Computed values

PBE gives trigonal Lu2InGaO6 in P-3m1 (remark: doubtful) a harmonic average of the effective mass of holes over crystal directions of 0.581 m0.

rigid-ion Morse (force field) gives Sc2ZnSnO6 in P-6m2 an elastic stiffness c11 of 108.8 GPa, an elastic stiffness c12 of 321.8 GPa, an elastic stiffness c13 of 94.78 GPa, an elastic stiffness c33 of 223.5 GPa and an elastic stiffness c44 of 55.69 GPa.

PBE predicts that tetragonal Sr4V3O10 in I4/mmm has a V/N of 12.3 A^3/atom.

MACE-MPA-0+D3(BJ) (machine-learned potential) gives trigonal ordered In0.5Ga0.5N in P3m1 (P3m1 configuration, 12% heteroatomic pairs) an energy measured from that of the P3m1 ordering with an unlike-pair fraction of 25% of 5.151 meV/atom.

r2SCAN predicts that LaAg2In in Fm-3m (+3% biaxial strain in the (110) plane) has a N(E) within ~0.2 eV of E_F of 0.393 states/eV per atom, a mean magnitude of the group velocity on the Fermi surface of 6.026 10⁵ m/s, an E(ε) − E(0) of 10.97 meV/atom and a mean in-plane stress (negative in compression) of 2.344 GPa.

PBEsol gives O3-type sodium thiochromite a V/N of 17.4 A^3/atom. As measured, it has a volume of 17.77 Å³/atom (300 K, diffraction).

PBEsol predicts that L10 NiFe in P4/mmm (-4.5% biaxial strain parallel to (001)) has a wavenumber of the lowest-lying optical phonon at the Brillouin zone centre (negative if imaginary) of 205.8 1/cm.

PBEsol predicts that orthorhombic Fe7Pt8Ni in Cmmm (-3% biaxial strain parallel to (001)) has a lattice constant a of 10.42 angstrom, a lattice constant b of 14.35 angstrom, a unit-cell parameter c of 2.749 angstrom, a theoretical density of 16.23 g/cm³, an average nearest-neighbor distance of 2.601 angstrom and a smallest first-neighbour distance of platinum of 2.595 angstrom.

PBEsol predicts that orthorhombic PbB2CGe in Ima2 (pressure: 9 GPa) has a N(E) within ~0.2 eV of E_F of 0.158 states/eV per atom.

LDA+U predicts that CdCrF4 in I4/mcm (+1.5% shear strain between [110] and [001]) has a largest atomic spin magnetic moment of 3.764 Bohr magnetons.

PBEsol gives monoclinic Ag10Cu2Sn3Sb in Pm a V/N of 17.6 A^3/atom.

AM05 predicts that monoclinic zinc metasilicate in C2/m (remark: doubtful) has a harmonic average of the effective mass of holes over crystal directions of 1.188 m0.

MACE-MPA-0 (machine-learned potential) predicts that monoclinic ordered Pd2Ge0.5Si0.5 in C2/m has a polycrystalline shear modulus in the Voigt-Reuss-Hill approximation of 38.03 GPa, a modulus of elasticity (Hill average) of 104.6 GPa, an isotropic Poisson ratio (VRH) of 0.375, an isotropic aggregate V_P of 4.451 km s⁻¹, a transverse sound velocity v_t of the polycrystalline aggregate of 1.989 km s⁻¹ and a Θ_D (elastic) of 270.0 K.

PBE+D3(BJ) gives an ultrathin sheet of hafnium(IV) sulfide a CBM effective mass of 0.42 m0.

r2SCAN gives defect chalcopyrite cadmium selenogallate a V/N of 26.1 A^3/atom. As measured, it has a volume of 25.28 Å³/atom (diffraction).

PBE+D3(BJ) gives trigonal Pb2CdI6 in P3m1 a calculated lowest direct bandgap of 2.111 eV.

PBE+U predicts that monoclinic MnFe3P4O16 in Pm has a lattice constant a of 4.876 angstrom, a lattice constant b of 5.930 angstrom, a unit-cell parameter c of 9.930 angstrom and a lattice parameter β (conventional cell) of 90.50 degrees.

PET-MAD-S 1.6 (machine-learned potential) predicts that monoclinic ordered Ge0.5625Si0.4375 in Cm has a V/N of 21.6 A^3/atom.

HSE06 gives ScGe2NbO6 in Amm2 a calculated E_gap of 4.04 eV.

AM05 gives WZ aluminium arsenide (-2% biaxial strain parallel to (10-10)) an E(ε) − E(0) of 8.380 meV/atom and a mean in-plane stress (negative in compression) of -2.961 GPa.

WC gives orthorhombic K2GeAs2 in Ibam (+3% biaxial strain parallel to (001)) (remark: doubtful) a CBM effective mass of 1.03 m0.

PBE predicts that an ultrathin sheet of ordered In0.5Ga0.5Se (cell parameters taken from InGaS2) (remark: doubtful) has an ionisation energy of 5.40 eV.

Tersoff (force field) gives monoclinic Ge11Si in Cm (-1% biaxial strain parallel to (010)) an E(ε) − E(0) of 2.511 meV/atom and a mean in-plane stress (negative in compression) of -1.845 GPa.

LDA gives rhombohedral ordered PbSe0.2Te0.8 in R-3m (uniaxial strain ∥ [11-20]: -3%) (remark: doubtful: the gap is so narrow that the bands may be crossed or inverted) a calculated lowest direct bandgap of 0.386 eV.

PET-MAD-S 1.6 (machine-learned potential) gives cubic PdZn in Pm-3m (cell parameters taken from AuZn) an elastic stiffness c11 of 74.27 GPa, an elastic stiffness c12 of 75.44 GPa and an elastic stiffness c44 of 46.97 GPa.

revPBE+D3 predicts that trigonal Cd2AsI in P3m1 ([0001], [1-100] shear strain component = +4.5%) has a wavenumber of the lowest-lying optical phonon at the Brillouin zone centre (negative if imaginary) of 33.32 1/cm.

PBEsol gives orthorhombic Re3Fe3Pt2 in Amm2 a V/N of 13.2 A^3/atom.

GFN1-xTB (tight binding) gives rhombohedral ordered InP0.4As0.6 in R3m a bulk modulus K of 59 GPa.

r2SCAN gives rock-salt lithium iodide (pressure: 4 GPa) a calculated lowest direct bandgap of 5.669 eV. As measured, LiI (Fm-3m) at ambient pressure has a band gap of 6.0 eV.

r2SCAN gives monoclinic ordered Ta1.5Nb0.5O5 in Pm ((001) plane strained biaxially by +3.6%, remaining dimensions unchanged) (remark: doubtful) a harmonic average of the effective mass of holes over crystal directions of 5.225 m0.

GFN1-xTB (tight binding) predicts that CuPt-ordered GaP0.5As0.5 in R3m (+2.25% biaxial strain parallel to (0001)) has a V/N of 23.9 A^3/atom.

bond-order (force field) gives zinc telluride (+0.75% biaxial strain parallel to (001)) a V/N of 27.5 A^3/atom. Experiment gives unstrained ZnTe (F-43m) a volume of 28.08 Å³/atom (diffraction).